Calculated properties

Task: estimate the DFT (PBE) result for cubic MoSi (No. 198) (+2.4% biaxial strain in the (110) plane).
Answer: D$_{calc}$ 6.876 g/cc, mean nearest-neighbour distance 2.465 angstrom, d$_{min}$(Si–first shell) 2.443 angstrom, maximum first-shell bond length around silicon 3.091 angstrom and strain perpendicular to the (110) plane -1.577 %

Task: estimate the DFT (PBE) result for CdZnSnO4 (Pmc21) (at 16 GPa).
Answer: D$_{calc}$ 7.630 g/cc, mean nearest-neighbour distance 2.072 angstrom, d$_{min}$(Cd–first shell) 2.177 angstrom, maximum first-shell bond length around cadmium 2.418 angstrom and relative volume change -16.77 %

In the lab, unstrained Co2Zr (Fd-3m) shows a density of 8.46 g/cm³.
Task: estimate the DFT (PBEsol) result for cubic Co$_2$Zr (No. 227) (+1% biaxial strain in the (001) plane).
Answer: D$_{calc}$ 8.710 g/cc, mean nearest-neighbour distance 2.541 angstrom, d$_{min}$(Zr–first shell) 2.806 angstrom, maximum first-shell bond length around zirconium 2.959 angstrom and strain perpendicular to the (001) plane -0.956 %

Task: estimate the rVV10 result for trigonal HfS$_2$Te$_2$W (No. 156).
Answer: D$_{calc}$ 7.809 g/cc, mean nearest-neighbour distance 2.628 angstrom, a-axis lattice constant 3.536 angstrom, unit-cell edge length c 13.38 angstrom and ⟨d$_{NN}$⟩ (Hf site, 6-fold coordination) 2.732 angstrom

Task: estimate the DFT (PBE) result for tetragonal Co$_2$GeLuSi (No. 107).
Answer: D$_{calc}$ 8.830 g/cc, mean nearest-neighbour distance 2.416 angstrom, a-axis lattice constant 3.876 angstrom, unit-cell edge length c 9.854 angstrom and ⟨d$_{NN}$⟩ (Lu site, 22-fold coordination) 3.274 angstrom

Q: What does DFT (PBEsol) give for monoclinic ordered In$_{0.75}$Ga$_{0.125}$Al$_{0.125}$P (No. 6)?
A: The D$_{calc}$ is 4.458 g/cc, the mean nearest-neighbour distance is 2.472 angstrom, the a-axis lattice constant is 7.048 angstrom, the lattice constant b is 4.074 angstrom, the unit-cell edge length c is 13.41 angstrom and the cell angle beta (conventional cell) is 90.01 deg.

Measurements on TaS2 (R3m) find a = 3.32, c = 17.9 Å (3R). Measurements on TaS2 (β, hexagonal) find a density of 7.05 g/cm³.
Q: What does PBE+D3(BJ) give for 3R-TaS2 (R3m) (started as R3m (form 1))?
A: The D$_{calc}$ is 7.247 g/cc, the mean nearest-neighbour distance is 2.466 angstrom, the a-axis lattice constant is 3.300 angstrom, the unit-cell edge length c is 17.86 angstrom and the shortest Ta–X distance (X any atom) is 2.465 angstrom.

Q: What does rev-vdW-DF2 give for rhombohedral MgO$_3$Sn (No. 160)?
A: The D$_{calc}$ is 4.547 g/cc, the mean nearest-neighbour distance is 2.032 angstrom, the a-axis lattice constant is 3.268 angstrom, the unit-cell edge length c is 22.63 angstrom and the ⟨d$_{NN}$⟩ (Sn site, 6-fold coordination) is 2.131 angstrom.

Q: What does DFT (PBE) give for tetragonal Ge$_2$HfO$_6$Sn (No. 123)?
A: The D$_{calc}$ is 6.604 g/cc, the mean nearest-neighbour distance is 2.196 angstrom, the a-axis lattice constant is 4.088 angstrom, the unit-cell edge length c is 8.100 angstrom and the ⟨d$_{NN}$⟩ (Sn site, 6-fold coordination) is 2.033 angstrom.

Q: What does r2SCAN meta-GGA give for MnFeSb (P-62m)?
A: The D$_{calc}$ is 7.866 g/cc, the mean nearest-neighbour distance is 2.625 angstrom, the a-axis lattice constant is 7.049 angstrom, the unit-cell edge length c is 3.423 angstrom and the ⟨d$_{NN}$⟩ (Sb site, 9-fold coordination) is 2.685 angstrom.

Task: estimate the DFT (PBEsol) result for Ni2NH (P-4m2).
Answer: D$_{calc}$ 6.822 g/cc, mean nearest-neighbour distance 1.728 angstrom, a-axis lattice constant 2.622 angstrom, unit-cell edge length c 4.687 angstrom and ⟨d$_{NN}$⟩ (H site, 4-fold coordination) 1.696 angstrom

Q: What does DFT (PBEsol) give for trigonal Bi$_2$NbTe$_3$ (No. 164)?
A: The D$_{calc}$ is 8.782 g/cc, the mean nearest-neighbour distance is 3.068 angstrom, the a-axis lattice constant is 4.786 angstrom, the unit-cell edge length c is 8.519 angstrom and the ⟨d$_{NN}$⟩ (Nb site, 6-fold coordination) is 2.907 angstrom.

Q: What does PBE+D3(BJ) give for CuGaSSe (P-3m1)?
A: The D$_{calc}$ is 4.952 g/cc, the mean nearest-neighbour distance is 2.384 angstrom, the a-axis lattice constant is 3.981 angstrom, the unit-cell edge length c is 11.94 angstrom and the ⟨d$_{NN}$⟩ (Cu site, 4-fold coordination) is 2.340 angstrom.

Experimentally, unstrained NPr (cubic, Fm-3m) has a density of 7.46 g/cm³ (298 K).
Task: estimate the DFT (PBEsol) result for cubic NPr (No. 225) (-0.5% biaxial strain in the (001) plane).
Answer: D$_{calc}$ 8.413 g/cc, mean nearest-neighbour distance 2.475 angstrom, d$_{min}$(Pr–first shell) 2.475 angstrom, maximum first-shell bond length around praseodymium 2.495 angstrom and strain perpendicular to the (001) plane 0.316 %

Experiment gives OsSi (P213) a density of 13.704 g/cm³ (X-ray) and a = 4.729 Å.
Q: What does DFT (PBEsol) give for FeSi-type OsSi (No. 198)?
A: The D$_{calc}$ is 13.59 g/cc, the mean nearest-neighbour distance is 2.381 angstrom, the a-axis lattice constant is 4.744 angstrom and the ⟨d$_{NN}$⟩ (Os site, 13-fold coordination) is 2.714 angstrom.

Q: What does DFT (PBEsol) give for NbTaN2 (P-3m1)?
A: The D$_{calc}$ is 11.80 g/cc, the mean nearest-neighbour distance is 2.215 angstrom, the a-axis lattice constant is 2.899 angstrom, the unit-cell edge length c is 5.839 angstrom and the ⟨d$_{NN}$⟩ (Nb site, 6-fold coordination) is 2.233 angstrom.

Measurements on As2Os (Pnnm) find a density of 11.2 g/cm³ (omeiite, 298 K, calculated from cell of natural mineral, about 14% Ru on Os site, X-ray cell) and a = 5.412, b = 6.19, c = 3.013 Å (diffraction, on the paper's own axes).
Task: estimate the DFT (PBE) result for marcasite-type As$_2$Os.
Answer: D$_{calc}$ 10.82 g/cc, mean nearest-neighbour distance 2.468 angstrom, a-axis lattice constant 5.472 angstrom, lattice constant b 6.251 angstrom, unit-cell edge length c 3.050 angstrom and ⟨d$_{NN}$⟩ (Os site, 6-fold coordination) 2.493 angstrom

Task: estimate the DFT (PBEsol) result for tetragonal HfO$_6$SnSr$_2$ (No. 124).
Answer: D$_{calc}$ 7.071 g/cc, mean nearest-neighbour distance 2.166 angstrom, a-axis lattice constant 5.687 angstrom and unit-cell edge length c 8.255 angstrom

Experimentally, unstrained HRb (rock-salt, Fm-3m) has a density of 2.59 g/cm³.
Q: What does DFT (PBEsol) give for rock-salt HRb (+0.75% biaxial strain in the (001) plane)?
A: The D$_{calc}$ is 2.746 g/cc, the mean nearest-neighbour distance is 2.949 angstrom, the d$_{min}$(H–first shell) is 2.949 angstrom, the maximum first-shell bond length around hydrogen is 2.978 angstrom and the strain perpendicular to the (001) plane is -0.233 %.

Q: What does DFT (PBEsol) give for Ga2NP (P4/mmm)?
A: The D$_{calc}$ is 5.776 g/cc, the mean nearest-neighbour distance is 2.363 angstrom, the a-axis lattice constant is 3.350 angstrom, the unit-cell edge length c is 4.725 angstrom and the ⟨d$_{NN}$⟩ (Ga site, 6-fold coordination) is 2.367 angstrom.

Q: What does DFT (PBE) give for trigonal Al$_2$O$_6$SrZr (No. 164)?
A: The D$_{calc}$ is 4.408 g/cc, the mean nearest-neighbour distance is 1.938 angstrom, the a-axis lattice constant is 3.517 angstrom, the unit-cell edge length c is 11.56 angstrom and the ⟨d$_{NN}$⟩ (Zr site, 8-fold coordination) is 2.208 angstrom.

Q: What does DFT (PBE) give for tetragonal InLiMg$_6$O$_8$ (No. 123)?
A: The D$_{calc}$ is 4.083 g/cc, the mean nearest-neighbour distance is 2.090 angstrom, the a-axis lattice constant is 4.305 angstrom, the unit-cell edge length c is 8.681 angstrom and the ⟨d$_{NN}$⟩ (In site, 6-fold coordination) is 2.147 angstrom.

Task: estimate the DFT (PBEsol) result for trigonal Ge$_2$HfO$_8$Si (No. 156).
Answer: D$_{calc}$ 3.024 g/cc, mean nearest-neighbour distance 1.697 angstrom, a-axis lattice constant 5.695 angstrom, unit-cell edge length c 9.381 angstrom and ⟨d$_{NN}$⟩ (Hf site, 4-fold coordination) 1.918 angstrom

When CoGa3 (P42/mnm) is measured, a = 6.242, c = 6.441 Å (powder X-ray diffraction with Si internal standard).
Task: estimate the DFT (PBEsol) result for tetragonal CoGa$_3$ (No. 136).
Answer: D$_{calc}$ 7.282 g/cc, mean nearest-neighbour distance 2.350 angstrom, a-axis lattice constant 6.193 angstrom, unit-cell edge length c 6.377 angstrom and mean distance between the Ga site and its first-shell neighbors 2.402 angstrom